{"formula": "MgNi₂Sb", "sg": "P6₃/mmc", "case": "(11-20) slab, without spin polarization", "xc": "r²SCAN", "work function [eV]": 4.51}
{"formula": "potassium sulfocyanate (KSCN)", "sg": "Pbcm", "xc": "r²SCAN", "ion-clamped dielectric constant (r²SCAN)": 2.83}
{"formula": "lithium hexafluoroantimonate(V) (LiSbF₆)", "sg": "Fm-3m", "xc": "r2SCAN+rVV10", "bulk modulus [GPa]": 39}
{"formula": "Sr₂Zn₂As₃", "sg": "C2/m", "xc": "HSE06", "calculated band gap [eV]": 0.66}
{"formula": "HfCuGe₂", "sg": "P4/nmm", "case": "(112) slab", "xc": "RPBE", "remark": "on (112), C next to Cu, O to Cu and Hf", "RPBE dissociative adsorption energy of CO₂ (adjacent fragments) [eV]": 0.02}
{"formula": "Li₂MnN₂", "sg": "P-3m1", "xc": "r²SCAN", "shear modulus [GPa]": 113, "elastic modulus (E) [GPa]": 258}
{"formula": "Bi₂OSe₂", "sg": "P4/nmm", "case": "Ge_{Bi}", "xc": "the study of a defect (r2SCAN+rVV10, against HSE06's band edges, with one trapped carrier's self-interaction removed)", "E_form (mid-gap Fermi level, growth conditions favoring the defect) [eV]": 1.45}
{"formula": "LaPt₂Zn₄", "sg": "P4₂/mnm", "case": "(701) slab", "xc": "r²SCAN", "work function [eV]": 3.57}
{"formula": "HfZr2N4", "sg": "Pnma", "xc": "HSE06", "formation enthalpy [eV atom⁻¹]": -1.63}
{"formula": "In₂GeSe", "sg": "I-42d", "xc": "QSGW", "smallest direct gap from quasiparticle self-consistent GW [eV]": 0.49}
{"formula": "indium orthovanadate (InVO₄)", "sg": "P-1", "experiment": "InVO4 (Cmcm): volume = 13.53 Å³/atom (diffraction)", "xc": "HSE06", "V/N [Å^3/atom]": 14.7}
{"formula": "cubic boron monoarsenide", "sg": "F-43m", "experiment": "volume = 13.63 Å³/atom (diffraction)", "xc": "r²SCAN", "V/N [Å^3/atom]": 13.7}
{"formula": "Sc₄Ir₃Zn", "sg": "I4/mmm", "case": "(103) slab", "xc": "r²SCAN", "surface energy σ [J/m^2]": 1.74}
{"formula": "ordered CuIn₀.₅Ga₀.₅Te₂", "sg": "I-4", "case": "(110) slab", "xc": "r2SCAN+rVV10", "electron affinity χ from a semilocal functional [eV]": 3.96, "E_vac − E_VBM (semilocal DFT) [eV]": 4.79}
{"formula": "RaPbCl2F2", "sg": "P4mm", "case": "(001) surface", "xc": "r²SCAN", "surface energy σ [J/m^2]": 0.21}
{"formula": "NaCrO(AsO4)", "sg": "C2/c", "xc": "r²SCAN", "formation enthalpy [eV atom⁻¹]": -1.86}
{"formula": "Y₃MgZn₄", "sg": "R-3m", "xc": "r2SCAN+rVV10", "equilibrium crystal shape (ECS) elongation": 1, "equilibrium morphology flatness": 1.043, "average surface energy of the equilibrium crystal shape [J/m^2]": 1.34, "formation energy at a particle size of 5 nm [eV atom⁻¹]": -0.125, "Wadell sphericity of the Wulff polyhedron": 0.97}
{"formula": "rocksalt calcia", "experiment": "shear modulus = 76.1 GPa (polycrystal, 298 K), Young's modulus = 181 GPa (polycrystal, 273 K)", "xc": "r2SCAN+U", "shear modulus [GPa]": 82.1, "elastic modulus (E) [GPa]": 200}
{"formula": "MgZrNiZn₃", "sg": "R3m", "xc": "r²SCAN", "total magnetic moment per atom [μB/atom]": 0.00}
{"formula": "Mg₁₇HgAl₁₁", "sg": "Cm", "xc": "r²SCAN", "formation enthalpy [eV atom⁻¹]": -0.03}
{"formula": "Sc5Te8", "sg": "C2/m", "xc": "r2SCAN+rVV10", "theoretical density [g/cm3]": 5.28, "formation energy with respect to competing phases [meV per atom]": 29, "cohesive energy per atom [eV atom⁻¹]": 4.52, "N(EF) [per eV per atom]": 0.28}
{"formula": "Nd₅AgTe₄", "sg": "Immm", "xc": "r²SCAN", "formation enthalpy [eV atom⁻¹]": -1.39}
{"formula": "NiRh18Zn10B8", "sg": "P4/mbm", "case": "interstitial H", "xc": "r²SCAN", "Eb of one added H atom [eV]": -0.02, "effective volume of one added hydrogen atom [Å^3]": 3.4, "change in total magnetic moment of the cell on adding one H atom [μB]": -0.39}
{"formula": "YMg₂Ga₄", "sg": "C2/c", "case": "Hᵢ", "xc": "r²SCAN", "Eb of one added H atom [eV]": -0.08, "effective volume of one added hydrogen atom [Å^3]": 2.3, "change in total magnetic moment of the cell on adding one H atom [μB]": 0.00}
{"formula": "strontium zirconium oxide (SrZrO₃)", "sg": "Pnma", "experiment": "Young's modulus = 170 GPa (perovskite)", "xc": "r²SCAN", "shear modulus [GPa]": 90, "elastic modulus (E) [GPa]": 227}
{"formula": "M-gadolinium orthoniobate", "xc": "r2SCAN, with HSE06's ε∞", "ε(0)": 20.3}
{"formula": "ordered CdTe₀.₂₅Se₀.₇₅", "sg": "I-42m", "xc": "the study of doping limits (r2SCAN+rVV10, against HSE06's band edges)", "p-type doping limit relative to the valence band maximum [eV]": -0.06, "EC − EF at the n-type doping limit [eV]": -0.768}
{"formula": "Y5Co5Ga", "sg": "Cmcm", "xc": "r²SCAN", "theoretical density [g/cm3]": 6.16, "formation energy with respect to competing phases [meV per atom]": 51, "cohesive energy per atom [eV atom⁻¹]": 4.47, "N(EF) [per eV per atom]": 0.61}
{"formula": "Y₆AgS₄", "sg": "Cmcm", "xc": "r²SCAN", "theoretical density [g/cm3]": 5.01, "formation energy with respect to competing phases [meV per atom]": -7, "cohesive energy per atom [eV atom⁻¹]": 5.32, "N(EF) [per eV per atom]": 0.50}
{"formula": "ordered Hg₀.₂₅Cd₀.₇₅Te", "sg": "I-42m", "xc": "r2SCAN+rVV10", "theoretical density [g/cm3]": 6.28, "formation energy with respect to competing phases [meV per atom]": 3, "cohesive energy per atom [eV atom⁻¹]": 2.27}
{"formula": "PuNbO4", "sg": "C2/c", "xc": "r²SCAN", "formation enthalpy [eV atom⁻¹]": -3.27}
{"formula": "HfZn₂Al", "sg": "P4/mmm", "case": "(212) slab", "xc": "PBEsol", "surface energy σ [J/m^2]": 2.06}